Calculated properties

[HSE06 hybrid DFT] KCrBr₃ in Pnma: formation energy = -1.4 eV/atom
[r2SCAN meta-GGA] K₃B₆O₁₀Cl in R3m: formation energy = -2.6 eV/atom
[r2SCAN meta-GGA] NdSF in P4/nmm: formation energy = -3.4 eV/atom
[r2SCAN+rVV10] TlPdBr₃ in Pmma: formation energy = -0.6 eV/atom
[r2SCAN+U] Sr2Co2O5 in Amm2: formation energy = -2.1 eV/atom
[r2SCAN meta-GGA] Y₂Ti₂O₅Se₂ in I4/mmm: formation energy = -3.1 eV/atom
[r2SCAN meta-GGA] Mg₆PtO₈ in Pmmm: formation energy = -2.5 eV/atom
[r2SCAN meta-GGA] CrNiPt in Imm2: formation energy = -0.2 eV/atom
[r2SCAN meta-GGA] MnNi6H3 in R3: formation energy = 0.0 eV/atom
[DFT (PBE)] Sr3Co2O5Cl2 in Immm: formation energy = -2.0 eV/atom
[DFT (PBE)] Ta2Os3Ir3 in Cmmm: formation energy = -0.4 eV/atom
[r2SCAN+U] NiTcF6 in P21/c: formation energy = -2.4 eV/atom
[DFT (PBE)] NaCrTe2 in Fd-3m: formation energy = -0.5 eV/atom
[r2SCAN meta-GGA] CaCO3 in P21: formation energy = -2.4 eV/atom [observed: CaCO3 (calcite, R-3c): formation enthalpy = -289.5 kcal/mol (298 K)]
[DFT (PBE)] D024 ZrPd3 in P63/mmc: formation energy = -0.8 eV/atom [observed: formation enthalpy = -337.6 kJ/mol (powder, direct synthesis calorimetry)]
[r2SCAN meta-GGA] La₈Bi₃I₈ in P3̄m1: formation energy = -1.5 eV/atom
[DFT (PBE)] W₂Ni₃Os₃ in Pm: formation energy = -0.1 eV/atom
[r2SCAN meta-GGA] NiOsS₄ in P2₁/c: formation energy = -0.4 eV/atom
[r2SCAN+rVV10] wurtz-stannite Ag2HgGeS4 in Pmn21: formation energy = -0.3 eV/atom
[r2SCAN meta-GGA] TbGa₂ in P6/mmm: formation energy = -0.8 eV/atom [observed: formation enthalpy = -216.9 kJ/mol (high-temperature direct synthesis calorimetry)]
[r2SCAN meta-GGA] Ni₃PdS₄ in P4₂/m: formation energy = -0.4 eV/atom
[r2SCAN meta-GGA] CeMg5Ru4 in P4/m: formation energy = -0.1 eV/atom
[r2SCAN+U] Ba₃Fe₂TeO₉ in P3̄m1: formation energy = -2.3 eV/atom
[DFT (PBE)] Ho₃Au₃Sb₄ in I4̄3d: formation energy = -0.8 eV/atom
[r2SCAN meta-GGA] delafossite AgAlO₂ in R3̄m: formation energy = -2.2 eV/atom
[r2SCAN+U] CoRu₂O₆ in P3̄1m: formation energy = -1.2 eV/atom
[r2SCAN+rVV10] Mg₂CdP₂ in P3m1: formation energy = -0.6 eV/atom
[r2SCAN meta-GGA] RbCuZrTe₃ in Cmcm: formation energy = -1.0 eV/atom
[r2SCAN+rVV10] Gd₂NBr₂ in R3̄m: formation energy = -1.9 eV/atom
[r2SCAN+rVV10] Ti₃VMo₃ in P2/m, no spin: formation energy = -0.1 eV/atom
[r2SCAN+rVV10] Cs₂TeO₃ in P321: formation energy = -1.7 eV/atom
[r2SCAN+U] K₅Co₂Fe₃O₁₀ in P4: formation energy = -1.6 eV/atom